We ran r2SCAN on Ag3 Ba1 O6 Sr2 [C2/m] and found that its density of states within about 0.4 eV of the Fermi energy is 0.159 states/eV per atom, its Voigt–Reuss–Hill shear modulus is 51.68 GPa, its Young's modulus (Voigt–Reuss–Hill average) is 132.4 GPa, its SrAgO2–BaAgO2 mixing energy (P4/mmm endmembers as reference) is 7.588 meV per atom, its polycrystalline Poisson's ratio ν (Hill average) is 0.281 and its longitudinal wave velocity of the polycrystalline aggregate is 5.089 km/s.

When C substituting for N (next to 2 Ti and 4 V) in Zr2Ti3V3N4 [Pm] (1 in 8) is calculated with HSE06, the density of states within about 0.4 eV of the Fermi energy is 0.384 states/eV per atom.

When Cd_In in CsCl-type RhIn (1-in-16 replacement) is calculated with vdW-DF-cx, the density of states within about 0.4 eV of the Fermi energy is 0.480 states/eV per atom.

When Ta_Zr (next to 6 Te) in Se2 Te4 Zr3 [P-3m1] (1-in-12 replacement) is calculated with LDA, the density of states within about 0.4 eV of the Fermi energy is 0.354 states/eV per atom.

When B2 Pt3 [R-3c] is calculated with BLYP, the density of states within about 0.4 eV of the Fermi energy is 0.147 states/eV per atom.

When Zr substituting for Mo in Mo3Al2C [P4132] (1 in 12) is calculated with r2SCAN+D3(BJ)-ATM, the density of states within about 0.4 eV of the Fermi energy is 0.553 states/eV per atom.

When Al3 Cu2 Pd1 Zr3 [P-62m] is calculated with optPBE-vdW, the density of states within about 0.4 eV of the Fermi energy is 0.588 states/eV per atom.

When Ag5 Cu1 Ni1 Zn1 [Pmmm] is calculated with r2SCAN, the density of states within about 0.4 eV of the Fermi energy is 0.367 states/eV per atom and the NiCu6Zn–NiAg6Zn mixing energy (P4/mmm endmembers as reference) is 37.17 meV per atom.

When Ge3 Hf5 [P63/mcm] is calculated with HISS, the density of states within about 0.4 eV of the Fermi energy is 0.355 states/eV per atom.

When Ge_Ti (14-fold site) in ω-titanium (1-in-36 replacement) is calculated with PBEsol, the density of states within about 0.4 eV of the Fermi energy is 1.124 states/eV per atom.

When C1 N2 Si3 W6 [P2] is calculated with HSE06, the density of states within about 0.4 eV of the Fermi energy is 0.297 states/eV per atom and the W2SiN–W2SiC mixing energy (Pmm2 endmembers as reference) is -10.71 meV per atom.

When neutral Al_Ca in Ag3 Al1 Ca2 Ga4 [P-4m2] (30-atom simulation cell) is calculated with BEEF-vdW, the density of states within about 0.4 eV of the Fermi energy is 0.410 states/eV per atom.

We ran PBEsol on ScMn2Ga4 [I4/mmm] and found that its density of states within about 0.4 eV of the Fermi energy is 0.584 states/eV per atom, its degree of spin polarisation around EF is 5.81 % and its largest local magnetic moment (spin contribution) is 2.047 μB.

When neutral Ta_Ir in Ir1 Ta3 Zr2 [P63/mmc] (36-atom simulation cell) is calculated with PBEsol (remark: doubtful: the average over energy may be far from the value at the Fermi level itself, and can even change the other way), the density of states within about 0.4 eV of the Fermi energy is 0.800 states/eV per atom.

We ran PBEsol on Sr2Co2O5 [Cm] and found that its density of states within about 0.4 eV of the Fermi energy is 0.606 states/eV per atom, its degree of spin polarisation around EF is -50.62 % and its largest local magnetic moment (spin contribution) is 1.946 μB. Experiment gives SrCoO2.5 (Ima2) an ordered moment of 3.12 μB (for Co, give or take 0.13, the larger of two, on the octahedral site, at 10 K, by neutron diffraction, on a powder).

We ran HSEsol on Ca1 Cu3 O4 [Pm-3n] and found that its density of states within about 0.4 eV of the Fermi energy is 0.309 states/eV per atom.

When a neutral Rh-on-Pd antisite (site 3 of 7) in RhPd14Ag [Amm2] (48-atom cell) is calculated with PBEsol, the density of states within about 0.4 eV of the Fermi energy is 1.657 states/eV per atom, the net magnetic moment of the simulation cell (spin only) is 0.000 μB and the largest local magnetic moment (spin contribution) is 0.000 μB.

When O_N in ordered Sc1.5Al0.5N [P63/mmc] (1-in-16 replacement) is calculated with PBEsol, the density of states within about 0.4 eV of the Fermi energy is 0.379 states/eV per atom.

We ran r2SCAN on Lu_Hf in rock salt hafnium(III) nitride [Fm-3m] (1-in-27 replacement) and found that its density of states within about 0.4 eV of the Fermi energy is 0.269 states/eV per atom.

We ran N12 on Cd substituting for Al in BaCuZnAl [R3m] (1 in 8) and found that its density of states within about 0.4 eV of the Fermi energy is 0.530 states/eV per atom.

We ran SOGGA on Ba1 Bi1 Pt1 [P-6m2] and found that its density of states within about 0.4 eV of the Fermi energy is 0.639 states/eV per atom.

We ran LDA on I_Te in Cu2 Si1 Te4 [I-42m] (5% I-doped) and found that its density of states within about 0.4 eV of the Fermi energy is 0.594 states/eV per atom.

We ran MVS on Al1 Cu5 Pt6 [Cmmm] and found that its density of states within about 0.4 eV of the Fermi energy is 0.464 states/eV per atom.

When neutral Va_V (site 3 of 4) in Rh1 V15 [Pm-3m] (32-atom simulation cell) is calculated with r2SCAN, the density of states within about 0.4 eV of the Fermi energy is 1.290 states/eV per atom.

We ran r2SCAN+SOC on W substituting for Ti (site 1 of 3) in TaTi5C4Si2 [P-3m1] (1 in 20) and found that its density of states within about 0.4 eV of the Fermi energy is 0.314 states/eV per atom.

When a neutral Ge-on-Mg antisite (next to 8 Au and 6 Mg) in Mg4Au3Ge [P4/mmm] (32-atom cell) is calculated with PBEsol (remark: doubtful), the density of states within about 0.4 eV of the Fermi energy is 0.281 states/eV per atom.

We ran PBEsol on neutral Pt_La in Ga2 In1 La1 Pt1 [P4/nmm] (30-atom simulation cell) and found that its density of states within about 0.4 eV of the Fermi energy is 0.452 states/eV per atom.

When Cd_Ga (site 2 of 4) in As1 Ga4 In4 N7 [Pm] (12.5% Cd-doped) is calculated with HSE06, the density of states within about 0.4 eV of the Fermi energy is 0.023 states/eV per atom.

When Hg2PoTe [P4/mmm] is calculated with N12, the density of states within about 0.4 eV of the Fermi energy is 0.596 states/eV per atom.

We ran PBEsol on Ni1 Pd4 Pt1 Tl2 [Cmmm] and found that its density of states within about 0.4 eV of the Fermi energy is 0.973 states/eV per atom, its degree of spin polarisation around EF is -21.63 %, its largest local magnetic moment (spin contribution) is 0.480 μB and its PtPd2Tl–NiPd2Tl mixing energy (P4/mmm endmembers as reference) is 3.068 meV per atom.

When a neutral Al vacancy in Ta3Ru2Al [P4/mmm] (24-atom cell) is calculated with r2SCAN+D3(BJ), the density of states within about 0.4 eV of the Fermi energy is 0.618 states/eV per atom.

When Bi_Sn (next to 6 S) in S2 Sn1 Te2 Zr1 [P3m1] (1-in-8 replacement) is calculated with r2SCAN+D3(BJ), the density of states within about 0.4 eV of the Fermi energy is 0.290 states/eV per atom.